Simulation summary

crystal & space group & system & method & result & measured \\
\hline
zinc-blende BP & F-43m & - & CHGNet 0.3.0 (machine-learned potential) & cell volume per atom 11.7 Å³/atom & volume = 11.77 Å³/atom (diffraction) \\
wurtzite aluminium arsenide(11-20) surface & - & 10.0 Å thick & GGA-PBEsol & surface energy 0.74 J/m2 & - \\
stishovite (silicon(IV) oxide) & - & neutral point defect V_Si, 24-site supercell, μ_O at the O-rich limit & MACE-MPA-0 (machine-learned potential) & defect formation enthalpy ΔHf 5.13 eV & - \\
Mo1 Te4 Ti1 & P-6m2 & neutral point defect V_Ti, 24-atom supercell & rev-vdW-DF2 & density of states within about 0.4 eV of the Fermi energy 0.385 states/eV per atom & - \\
Al1 Ga1 In2 S6 & R3 & - & GGA-PBE & density 4.212 g cm⁻³; average nearest-neighbor distance 2.472 Å; a-axis length 6.417 Å; unit-cell parameter c 17.20 Å; average distance between Ga and its 6 nearest neighbours 2.521 Å; average distance between Al and its 6 nearest neighbours 2.454 Å & - \\
C1 Si14 Sn1 & P-42m & neutral point defect V_Si (site 3 of 5), 32-atom supercell, elemental reference states & MACE-MPA-0 (machine-learned potential) & defect formation enthalpy ΔHf 2.25 eV & - \\
inverse Heusler Mn2RuSi & - & - & PET-OMat-S (machine-learned potential) & cell volume per atom 12.0 Å³/atom & - \\
Bi1 In1 Ni1 Zn1(11-20) surface & P3m1 & 4.3 Å thick & AM05 & work function Φ 3.99 eV & - \\